Computed values

| compound | symmetry | case | method | computed band gap [eV] | measured |
|---|---|---|---|---|---|
| MgTe (magnesium telluride) | No. 166 | 2D sheet, N = 3 layers | HSE06+D3 | 3.2 | bulk MgTe (F-43m): band gap 3.5 eV (quoted in the Experimental column of Table 1) |